Calculated properties

At the CHGNet 0.3.0+D3(BJ) (machine-learned potential) level, SC16 gallium(III) arsenide (+1.5% (111) biaxial strain) (remark: without LO-TO splitting) shows a top optical phonon of 184 cm⁻¹. As measured, unstrained GaAs (F-43m) has a highest zone-centre phonon of 267.5 cm⁻¹ (zone-centre TO phonon).
According to HSE06 hybrid DFT, trigonal Be2MgP2 (P-3m1) has a calculated band gap of 1.27 eV.
According to HSE06 hybrid DFT, tetragonal RhTiZr2 (P4/mmm) (remark: without LO-TO splitting) has a top optical phonon of 238 cm⁻¹.
According to OFR2, InNbO4 (P2/c) has a calculated band gap of 3.31 eV.
At the HSE06+D3(BJ) level, monoclinic PbCl4 (plumbic chloride) (C2/c) (pressurized to 1.5 GPa) shows a lowest optical phonon at the zone centre (negative if imaginary) of 35.64 cm⁻¹.
According to r2SCAN+D3(BJ)-ATM, orthorhombic NH4I (Imm2) (fixed NH4At cell) has a lowest optical phonon at the zone centre (negative if imaginary) of -111.6 cm⁻¹, a mean electronic relative permittivity of 2.728 and a long-wavelength refractive index (mean over directions) of 1.652. When unstrained NH4I (Fm-3m) is measured, the refractive index is 1.703 (at 589 nm, 293 K).
At the r2SCAN0 level, ZnCd3Te4 (R3m) shows a calculated band gap of 2.51 eV.
At the DFT (PBEsol) level, Sc5C3N (P63mc) (+3% shear strain between [0001] and [1-100]) shows an energy relative to the unstrained cell of 0.865 meV/atom and a shear stress of 0.970 GPa.